Simulation summary

1. orthorhombic In3Cd2NaBa6 (Immm, #71), +2% (010) biaxial strain: HISS+SOC volume per atom 40.7 Å^3/atom
2. trigonal Zn5MgS4Se2 (P3m1, #156): DFT-PBEsol enthalpy of formation -0.86 eV/atom
3. trigonal Zn3Cd3S5Te (P3m1, #156): r2SCAN+D4 (remark: doubtful: the gap is so narrow that the bands may be crossed or inverted) calculated Eg (direct) 0.064 eV
4. monoclinic CuFe3Co (P2/m, #10): EAM (force field) θD^el 306.3 K
5. cubic SnPtYLi (F-43m, #216): WC (remark: doubtful) CBM effective mass 1.12 m_e
6. Ga2AlN3 (P3m1), +3% uniaxial strain along [0001], other dimensions held: DFT-r2SCAN calculated Eg (direct) 2.469 eV; vs observed: Ga2AlN3 (alloy, P63mc): band gap = 4.09 eV (film, photoluminescence peak)
7. orthorhombic Ga4Ag2YCa (Amm2, #38): DFT-PBEsol (remark: without LO-TO splitting) highest-frequency Γ mode without LO–TO splitting 215 cm⁻¹
8. rhombohedral dibismuth triselenide (Bi2Se3) (R-3c, #167): DFT-HSE06 calculated E_gap 1.10 eV; vs observed: Bi2Se3 (tetradymite, R-3m): band gap = 0.27 eV (298 K)